Computed values

| compound | space group | system | functional | result | expt. |
|---|---|---|---|---|---|
| trigonal MgHgCdS<sub>3</sub> | P3m1, trigonal | - | PBE0@PBE | computed smallest direct gap 2.378 eV | - |
| orthorhombic Al<sub>2</sub>BAs<sub>3</sub> | Imm2, orthorhombic | - | GW (G₀W₀@r2SCAN) | computed smallest direct gap 1.830 eV | - |
| orthorhombic CaSc<sub>2</sub>O<sub>4</sub> | Pnma, orthorhombic | +4.5% uniaxial strain parallel to [010] | r²SCAN | computed smallest direct gap 3.992 eV | - |
| rock salt CaS | - | - | GGA-PBEsol | computed smallest direct gap 3.034 eV | smallest direct gap = 5.3 eV |
| orthorhombic ordered K<sub>0.2</sub>Na<sub>0.8</sub>Cl | Immm, orthorhombic | - | HSE | computed smallest direct gap 6.295 eV; shear modulus (Hill average) 13.24 GPa; Young's modulus (Hill average) 33.22 GPa; Poisson's ratio (Hill average) 0.254; longitudinal speed of sound in a polycrystal 4.391 km/s; transverse speed of sound in a polycrystal 2.521 km/s | - |
| stannite Cu<sub>2</sub>CdSiTe<sub>4</sub> | - | (110)-plane biaxial strain: +2.4%, cell clamped out of plane | HSE | computed smallest direct gap 1.095 eV; hole mass (harmonic mean over directions) 0.242 m_e; energy relative to the unstrained cell 10.98 meV/atom; mean in-plane stress, positive in tension 2.554 GPa | - |
| andalusite (Al<sub>2</sub>SiO<sub>5</sub>) | - | - | r2SCAN0 | computed smallest direct gap 7.930 eV | band gap = 9.2 eV (andalusite, 300 K, normal-incidence specular reflectance) |
| hexagonal Zn<sub>4</sub>GaAlO<sub>7</sub> | P6<sub>3</sub>/mmc, hexagonal | - | WC | computed smallest direct gap 1.130 eV | - |
| tetragonal Sc<sub>2</sub>GeTe<sub>4</sub> | I-4m2, tetragonal | - | r²SCAN | computed smallest direct gap 0.512 eV | - |
| tetragonal LiAgCrO<sub>4</sub> | I-4, tetragonal | +3.6% uniaxial strain parallel to [001] | evGW@r2SCAN | computed smallest direct gap 5.739 eV; median energy of the optical transitions 9.612 eV | - |
| NaIn2I3 | Immm | - | HISS+SOC | computed smallest direct gap 2.550 eV | - |
| Mg2V2O7 | C2/m | - | WC | computed smallest direct gap 2.685 eV | - |
| triclinic CsGeTaS<sub>5</sub> | P-1, triclinic | (001) plane strained biaxially by +3.6% | HSE | computed smallest direct gap 2.096 eV | - |
| monoclinic Mg<sub>4</sub>CdHgS<sub>6</sub> | P2/m, monoclinic | - | SCAN0 | computed smallest direct gap 2.973 eV | - |
| orthorhombic ordered Mg<sub>0.2</sub>Hg<sub>0.2</sub>Zn<sub>0.6</sub>Se | Imm2, orthorhombic | - | TASK | computed smallest direct gap 1.963 eV | - |
| orthorhombic ordered Ga<sub>0.5</sub>In<sub>0.5</sub>As | Pmc2<sub>1</sub>, orthorhombic | - | HSE12s | computed smallest direct gap 0.829 eV | Ga0.5In0.5As (alloy, F-43m): band gap = 0.72 eV (polycrystal, 300 K, direct, n = 5e16 to 2.5e18 cm-3, photoconductivity) |
| ScAgSe2 | P212121 | - | mTASK | computed smallest direct gap 1.689 eV | - |
| rutile MgF<sub>2</sub> | - | (110)-plane biaxial strain: +3%, cell clamped out of plane | GGA-PBEsol | computed smallest direct gap 6.490 eV | unstrained MgF2 (P42/mnm): band gap = 12.4 eV (reflectance) |
| In2ScAl5N8 | Cm | - | DD-r2SCANH | computed smallest direct gap 3.912 eV | - |
| rhombohedral BiCsSe<sub>2</sub> | R-3m, rhombohedral | in the unit cell of SmCsSe<sub>2</sub> | HISS | computed smallest direct gap 2.272 eV | - |
| monoclinic TeAsI | P2<sub>1</sub>/m, monoclinic | - | CAM-B3LYP | computed smallest direct gap 3.462 eV | - |
| rhombohedral TiPt<sub>2</sub>S<sub>6</sub> | R-3, rhombohedral | - | B3PW91 | computed smallest direct gap 2.279 eV | - |
| tetragonal La<sub>4</sub>Cu<sub>4</sub>O<sub>4</sub>SSe<sub>3</sub> | P4mm, tetragonal | +1.6% uniaxial strain parallel to [110] | GW (G₀W₀@HSE06) | computed smallest direct gap 2.760 eV | - |
| monoclinic SnHf<sub>2</sub>SSe<sub>5</sub> | Cm, monoclinic | - | HSE06+D3(BJ) | computed smallest direct gap 1.755 eV | - |